DFT results

Nd11Ir4Tl9 in Cmmm / r2SCAN / heat of formation: -0.61 eV atom⁻¹
ilmenite CdSnO3 in R-3 / HSE06 / heat of formation: -1.46 eV atom⁻¹
Mo4 Si3 Ta1 in I4/mcm / r2SCAN / heat of formation: -0.41 eV atom⁻¹
C1 Hf5 N4 in R$\bar{3}$m / r2SCAN / heat of formation: -1.78 eV atom⁻¹
Ga3 Sc5 in P6$_3$/mcm / r2SCAN / heat of formation: -0.59 eV atom⁻¹; vs measured: formation enthalpy -475.2 kJ/mol (powder, 298 K, direct synthesis calorimetry)
CeCr2Al20 in Fd-3m / r2SCAN / heat of formation: -0.17 eV atom⁻¹
B2 Rh1 Ru2 Y1 in Cmmm / r2SCAN / heat of formation: -0.62 eV atom⁻¹
N3 Th4 in I4/mmm / r2SCAN / heat of formation: -1.41 eV atom⁻¹
N3 Y2 Zr1 in P$\bar{3}$m1 / r2SCAN / heat of formation: -1.97 eV atom⁻¹
S2 Sc4 Se1 in R$\bar{3}$m / r2SCAN / heat of formation: -1.73 eV atom⁻¹
Th6Mn23-type Zr$_6$Fe$_{23}$ / r2SCAN / heat of formation: -0.13 eV atom⁻¹
C2 Nb1 Ta2 in R$\bar{3}$m / r2SCAN / heat of formation: -0.69 eV atom⁻¹